Simulation summary

Q: What does PBEsol give for GaAl₃P₃As (space group Cm, #8)?
A: The mean atomic volume is 21 Å³/atom.

Task: estimate the PET-OMat-S (machine-learned potential) result for Zr3C2N (space group P63/mcm).
Answer: mean atomic volume 13 Å³/atom

Task: estimate the PET-OMat-S (machine-learned potential) result for Ru₅Ni₃Ag₂ (space group Cmmm, #65).
Answer: mean atomic volume 14 Å³/atom

Q: What does CHGNet 0.3.0 (machine-learned potential) give for ZrTi3N4 (space group Cmmm) (+1% uniaxial strain along [100])?
A: The mean atomic volume is 10 Å³/atom.

Task: estimate the PBE+D3(BJ) result for AlBN₂ (space group Amm2, #38).
Answer: mean atomic volume 12 Å³/atom

Task: estimate the MACE-MPA-0 (machine-learned potential) result for Ta₄WC₅ (space group R3̄m, #166) (biaxially strained by +1.5% in the (0001) plane).
Answer: mean atomic volume 11 Å³/atom

Measurements on unstrained SiC (P63mc) find a volume of 10.34 Å³/atom (diffraction).
Task: estimate the rSCAN result for 2H-SiC (biaxially strained by -1.5% in the (0001) plane).
Answer: mean atomic volume 10 Å³/atom

Q: What does PET-OMat-S (machine-learned potential) give for ordered In₀.₂Ga₀.₈N (space group R3m, #160) (biaxially strained by +3% in the (0001) plane)?
A: The mean atomic volume is 13 Å³/atom.

Q: What does PET-OMAD-S (machine-learned potential) give for NbVN₂ (space group P3m1, #156)?
A: The mean atomic volume is 10 Å³/atom.

Experimentally, ZrZn2 (Fd-3m) at ambient pressure has a volume of 16.86 Å³/atom (diffraction).
Task: estimate the r2SCAN result for C15 ZrZn₂ (space group Fd3̄m, #227) (under 2 GPa pressure).
Answer: mean atomic volume 16 Å³/atom

Task: estimate the GFN1-xTB (tight binding) result for HfSi5N8 (space group I-4) (-0.8% uniaxial strain along [001]).
Answer: mean atomic volume 11 Å³/atom

Q: What does SevenNet-0+D3(BJ) (machine-learned potential) give for Mg₂ZnCl₆ (space group C2/m, #12) (biaxially strained by +1% in the (100) plane)?
A: The mean atomic volume is 22 Å³/atom.

Q: What does PBEsol give for Mg₆S₄SeTe (space group P3m1, #156)?
A: The mean atomic volume is 25 Å³/atom.

Task: estimate the PBE+U result for LiLa₄MnO₈ (space group Cmmm, #65).
Answer: mean atomic volume 13 Å³/atom

Q: What does PBE give for TaW₂N₃ (space group R32, #155) (biaxially strained by +2% in the (0001) plane)?
A: The mean atomic volume is 11 Å³/atom.

Q: What does PET-MAD-S 1.6 (machine-learned potential) give for VWC₂ (space group R3̄m, #166)?
A: The mean atomic volume is 10 Å³/atom.